Al$_{2}$GaInP$_{4}$ [P-42m] by TM -> mean atomic volume 21.3 Å^3/atom
Zn$_{2}$Cu$_{2}$Ca [I4/mmm] by PET-MAD-S 1.6 (machine-learned potential) -> mean atomic volume 17.3 Å^3/atom
PdHf$_{2}$Sb$_{3}$ [P-4m2] by vdW-DF3-opt2 -> mean atomic volume 21.9 Å^3/atom
ZnAu$_{2}$Y$_{3}$ [P4/mmm] by r²SCAN -> mean atomic volume 22.9 Å^3/atom
hexagonal-diamond Ge [P63/mmc], +0.8% biaxial strain in the (0001) plane by GFN1-xTB (tight binding) -> mean atomic volume 24.6 Å^3/atom; vs experiment: unstrained Ge (Fd-3m): volume = 22.64 Å³/atom (298 K, diffraction)
Cs$_{2}$GeF$_{6}$ [Fm-3m] by DFT-LDA -> mean atomic volume 18.3 Å^3/atom; vs experiment: volume = 20.18 Å³/atom (diffraction)
AlRuTa [Cmcm] by MACE-MPA-0 (machine-learned potential) -> mean atomic volume 15.8 Å^3/atom
RhNaKRbH$_{6}$ [P3m1] by r2SCAN+D3(BJ)-ATM+SOC -> mean atomic volume 16.6 Å^3/atom